{"compound": "LaNiO2", "space_group": "P4/mmm", "system": "(100) in-plane biaxial strain of -1%", "method": "MN15-L", "magnetic moment [μ_B/atom]": 0.16}
{"compound": "FeIr3", "space_group": "P4/mmm", "system": "+0.75% biaxial strain in the (001) plane", "method": "DFT-r2SCAN", "magnetic moment [μ_B/atom]": 0.00}
{"compound": "CsCl-type CoSi", "method": "AM05", "magnetic moment [μ_B/atom]": 0.19}
{"compound": "B35 FeGe", "method": "TM", "magnetic moment [μ_B/atom]": 0.70, "experiment": "FeGe (cubic B20, P213): saturation moment per atom 0.5 μB"}
{"compound": "CoGaGe", "space_group": "P4/nmm", "method": "WC", "magnetic moment [μ_B/atom]": 0.17}
{"compound": "Ca2MnO3", "space_group": "Immm", "method": "BEEF-vdW", "magnetic moment [μ_B/atom]": 0.00}
{"compound": "FeAuF6", "space_group": "R-3", "system": "(10-10) in-plane biaxial strain of -1.6%", "method": "DFT-r2SCAN", "magnetic moment [μ_B/atom]": 0.38}
{"compound": "Cu3Au-type CrPt3", "method": "DFT-r2SCAN", "magnetic moment [μ_B/atom]": 0.75, "experiment": "saturation moment per atom 0.63 μB (spontaneous magnetization)"}
{"compound": "ThCr2Si2-type SmIr2Si2", "method": "DFT-r2SCAN", "magnetic moment [μ_B/atom]": 1.14}
{"compound": "TaNiCo4", "space_group": "F-43m", "method": "WC", "magnetic moment [μ_B/atom]": 0.68}
{"compound": "Ti3Rh", "space_group": "Fm-3m", "method": "HSE12s", "remark": "not the ground state; doubtful: the cells may be in different spin or electronic states, so their differences needn't come from the stated change", "magnetic moment [μ_B/atom]": 0.78}
{"compound": "Mg3Nd", "space_group": "Fm-3m", "method": "DFT-HSE06", "remark": "doubtful: the run may have ended in a false, metastable or unconverged electronic or spin state", "magnetic moment [μ_B/atom]": 0.99}
{"compound": "Rb2PdCuF6", "space_group": "Fm-3m", "method": "BLYP", "magnetic moment [μ_B/atom]": 0.00}
{"compound": "MnO", "space_group": "Cmc2_1", "system": "(001) in-plane biaxial strain of -3%", "method": "DFT-r2SCAN", "magnetic moment [μ_B/atom]": 0.00}
{"compound": "V2MoS5Te", "space_group": "P3m1", "method": "HISS", "magnetic moment [μ_B/atom]": 0.27}
{"compound": "HfAl2Mn3", "space_group": "P4/mmm", "method": "PBEsol+SOC", "magnetic moment [μ_B/atom]": 1.22}